Calculated properties

* SmPd2Pb(10-13) slab in P6_3/mmc: r2SCAN work function Φ 3.64 eV
* Ni(BF4)F in P-1, (2-10) surface: r2SCAN+U+rVV10 surface energy per unit area 0.49 J m⁻²
* Pb2Sc9N6S2 in P-3m1: PBEsol density ρ 5.81 g/cc, E_compound − E_competing phases 32 meV/atom, density of states at the Fermi level 0.21 per eV per atom
* HfIn2SiTe in P4/nmm: r2SCAN+rVV10 heat of formation -0.45 eV per atom
* ZrCo4Si2 in P42/mnm: r2SCAN heat of formation -0.48 eV per atom
* MgAl4As4Te in P2_1: r2SCAN heat of formation -0.65 eV per atom
* Ti3Cr2Si3 in C2/m: r2SCAN heat of formation -0.57 eV per atom
* Rb2Lu2Ti3O10 in P21/c: r2SCAN bulk modulus B_0 93 GPa
* Cs6Sb2Se7 in P21/m: HSE06+D3 total magnetic moment per atom 0.00 μB/atom
* Ra3Ge2Si2Se in Ima2: HSE06 calculated energy gap 1.25 eV
* SnTaS2 in R-3m: PBEsol calculated energy gap 0.00 eV; vs experiment: SnTaS2 (P63/mmc): band gap = 0 eV (a metal, no gap)
* NbZnAl2 in P4/mmm, compare: mixture: RPBE V_0 (RPBE) 15.95 A^3/atom, formation energy computed using the RPBE functional -0.272 eV per atom
* BaMg2Bi2 in P-3m1: r2SCAN total magnetic moment per atom 0.00 μB/atom
* ordered Mg0.75Hg0.25Se in Pmn2_1: HSE06 calculated E_g (direct) 2.57 eV, calculated electronic band gap E_g with SOC included 2.45 eV
* Sm2SiO4(SeO4) in P-1: r2SCAN+rVV10 G 56 GPa, elastic modulus (E) 147 GPa
* rutile SnO2 in P4_2/mnm: HSE06 heat of formation -1.69 eV per atom; vs experiment: formation enthalpy = -580.7 kJ/mol (tetragonal, 298 K)
* Cu3Au-type Mg3In: r2SCAN density ρ 3.51 g/cc, E_compound − E_competing phases -7 meV/atom, cohesive energy 1.99 eV per atom, density of states at the Fermi level 0.37 per eV per atom
* Ca6Cu23 in Fm-3m, H in an interstitial position: r2SCAN H binding energy (one added atom) 1.08 eV, excess volume of the cell with one added H atom over the pristine cell -4.8 Å3, net spin moment change of the simulation cell after inserting one hydrogen atom 0.00 μB
* Ba3Sc2Cu6Ga2O5 in Pmm2: r2SCAN atomic volume 16.4 A^3/atom
* LuHf2B6(10-12) slab in R-3m: r2SCAN surface energy per unit area 3.12 J m⁻²
* ordered Hf0.5Ti0.5O2 in P2_1/c: r2SCAN heat of formation -3.52 eV per atom; vs experiment: HfTiO4 (orthorhombic alpha-PbO2 type, disordered, Pbcn): formation enthalpy = -2034 kJ/mol (powder, 298 K, oxide-melt solution calorimetry with tabulated oxide enthalpies)
* NaLaHf2O6 in Pmn21: r2SCAN total magnetic moment per atom 0.00 μB/atom
* YTe3(010) slab in Cmcm: r2SCAN+D4 surface energy per unit area 0.15 J m⁻²
* La12AgIr5O36 in P-1: r2SCAN heat of formation -2.38 eV per atom